DFT results

| Compound | Space group | Functional | Volume [Å³/atom] | measured |
|---|---|---|---|---|
| orthorhombic CaLuCuS3 | Cmcm, no. 63 | HSE06 | 20.1 | - |
| rhombohedral Bi3ScO6 | R-3, no. 148 | r2SCAN | 16.1 | - |
| tetragonal B10F12 | I4_1/a, no. 88 | r²SCAN+rVV10 | 11.8 | volume = 12.87 Å³/atom (diffraction) |
| rhombohedral Ca4PtO6 | R-3c, no. 167 | r2SCAN | 12.8 | volume = 12.87 Å³/atom (296 K, diffraction) |
| rhombohedral Li2MgZnN2 | R3m, no. 160 | r2SCAN | 9.9 | - |
| RbTlO2 | R-3m | r2SCAN | 16.8 | - |
| rhombohedral Mn3Co2 | R-3m, no. 166 | r2SCAN | 12.3 | - |
| ZrSnO4 | Cmmm | HSE06 | 12.4 | - |